DFT results

HSE06 predicts that MoAu5 (P-62m) (-1% biaxial strain in the (0001) plane) has a calculated bandgap of 0.00 eV. HSE06 gives MgIn2Se2Te2 (C2) (-1.2% equibiaxial strain in (001)) a calculated bandgap of 1.85 eV. HSE06 predicts that Mg4Pd3Cu (Pmmm) has a calculated bandgap of 0.00 eV. HSE06 gives P3Se4 (R-3m) a calculated bandgap of 0.00 eV. When Al4SiC4 (P63mc) is measured, the band gap is 2.5 eV (hexagonal wurtzite-type Al4SiC4, phase modulated spectroscopic ellipsometry). r2SCANh gives Al4SiC4 (P6_3mc) a calculated bandgap of 2.04 eV. B3PW91 predicts that cadmium metavanadate (Amm2) has a calculated bandgap of 3.65 eV. HSE12s gives Mo2CrPtN (P4/mmm) (remark: doubtful) a calculated bandgap of 0.00 eV. HSE06 gives U2SbN2 (P-3m1) a calculated bandgap of 0.00 eV. Experimentally, Cu2ZnGeSe4 (I-4) has a band gap of 1.38 eV (powder, diffuse reflectance). PBE0-1/3 gives stannite copper zinc germanium selenide a calculated bandgap of 2.22 eV. HSE12s gives MnRhP (P-62m) a calculated bandgap of 0.00 eV. LDA predicts that HfNbF6 (Fm-3m) (remark: doubtful: a missing or small moment may come from starting with too little spin, or none) has a calculated bandgap of 0.00 eV. r2SCAN+rVV10 predicts that Ca2Pd6Ga (C2/m) (+2% axial strain in the [100] direction) has a calculated bandgap of 0.00 eV. B3LYP predicts that ordered Si0.5Ge0.375Sn0.125 (Pmm2) has a calculated bandgap of 1.62 eV. HSE06+D3(BJ) gives C10H18Br2N4S2Sn (P-1) (at 0.5 GPa) a calculated bandgap of 4.55 eV. evGW@r2SCAN gives KAgHgS2 (C2/m) (+3% equibiaxial strain in (010)) a calculated bandgap of 1.10 eV. PBEsol predicts that Fe4AlSi3 (P4/mmm) (-1.6% biaxial strain in the (100) plane) has a calculated bandgap of 0.00 eV. PBEsol gives YAl2N3 (Amm2) a calculated bandgap of 1.15 eV. HSE06 gives copper pyrophosphate (P2_1/c) a calculated bandgap of 3.52 eV. BLYP gives Co2Al3 (I4/mmm) a calculated bandgap of 0.00 eV. r²SCAN gives LaEu2Al6Ge6 (P-31m) a calculated bandgap of 0.00 eV. When SnSe0.8Te0.2 (alloy, Pnma) is measured, the optical gap is 0.6 eV (298 K, Te content approximately 20%, near solubility limit). PBEsol gives Sn5Se4Te (Immm) a calculated bandgap of 0.00 eV. HSE06 gives MnMoAs2 (Pmn21) (spins 90° spiral) a calculated bandgap of 0.00 eV. HISS gives WMo8 (I4/mmm) a calculated bandgap of 0.00 eV. WC predicts that SrLaZnNbO6 (P1) (lattice fixed to that of BaLaZnNbO6) has a calculated bandgap of 3.35 eV. HSE06 gives Cd5Mg2Te7 (R3m) (uniaxial strain ∥ [0001]: -2.4%, transverse dimensions constant) a calculated bandgap of 1.89 eV. r2SCANh+SOC predicts that AuHg2InS4 (Pmn2_1) has a calculated bandgap of 1.61 eV. AM05 predicts that MnAl2TiO6 (R3) (-0.5% equibiaxial strain in (0001)) (remark: not the ground state) has a calculated bandgap of 1.28 eV. LDA gives Y3Fe2Au (P4/mmm) a calculated bandgap of 0.00 eV. Experiment gives CdSnO3 (Pnma) a band gap of 3.0 eV (powder). HISS predicts that CdSnO3 (R-3) (R-3 order with 62% unlike pairs) has a calculated bandgap of 1.82 eV. SCAN0 predicts that RaSb2O6 (P-31m) (+3% biaxial strain in the (0001) plane) has a calculated bandgap of 4.96 eV. GW (G₀W₀@PBEsol) predicts that GaAl3BP5 (R3m) has a calculated bandgap of 1.78 eV. r2SCAN+D3(BJ) gives SnPt2SSe5 (P3m1) (+1% equibiaxial strain in (0001)) a calculated bandgap of 0.00 eV.